Computed values

Compound	Space group	Case	Method	Remark	Result	expt.
In2AlGaB2N6	#1	at 3 GPa	r2SCAN	-	volume 10.9 Å³/atom	-
NaCaHgSb	#216	-	WC	-	computed E_gap 0.42 eV	-
BaEu4La	P4/mmm	-	PBEsol	-	DOS near EF (about ±0.2 eV) 1.772 states/eV per atom; spin polarization around the Fermi energy 36.34 %; modulus of rigidity (Hill average) 9.85 GPa; isotropic Young's modulus in the Voigt–Reuss–Hill (VRH) scheme 24.59 GPa; elastic stiffness c11 36.24 GPa; elastic stiffness c12 -0.82 GPa	-
MgCd2S3	#156	-1% biaxial strain in the (0001) plane	r²SCAN+D3(BJ)-ATM	-	computed minimum direct band gap 1.956 eV	-
Cd2Hg4STe5	#156	+1% uniaxial strain along [1-100]	SOGGA	-	volume 32.5 Å³/atom	-
V4Au	#87	-	HSE06	-	volume 13.8 Å³/atom	-
ordered AlAs0.25Sb0.75	#160	-	LDA	-	volume 26.8 Å³/atom	-
Rb2TeF4Br2	#139	-	SCAN0	-	computed E_gap 3.90 eV	-
ordered Mg0.5Cd0.5O	#59	-	PBEsol	doubtful	reciprocal of the direction-averaged inverse hole effective mass 1.322 m0	-
ordered ScZn0.75Mg0.25	#166	-	r2SCAN	-	ρ_calc 4.267 g/cm³; mean nearest-neighbour (NN) spacing 2.854 Å; lattice constant a 4.793 Å; cell parameter along the c axis 23.49 Å; ⟨dNN⟩ (Mg site, 14-fold coordination) 3.133 Å	-
InGa5P5Sb	#156	-	r2SCAN	doubtful	lowest zone-center optical phonon frequency (negative if imaginary) 37.08 cm⁻¹	-
IrRh2	#164	-	PET-OMat-S (machine-learned potential)	-	volume 14.2 Å³/atom	-
ordered Ge0.25Si0.75	#59	+1.5% biaxial strain in the (001) plane	HSE06	-	computed minimum direct band gap 1.081 eV	-
Mg3BN3 (magnesium boron nitride)	#123	at 8 GPa	LDA	-	computed E_gap 0.27 eV	-
BAlN2	#160	-	PBEsol	-	bulk modulus K 256 GPa	-
tetradymite (Te2Bi2S)	-	-	PET-OMat-S+D3(BJ) (machine-learned potential)	-	volume 30.6 Å³/atom	volume = 32.29 Å³/atom (diffraction)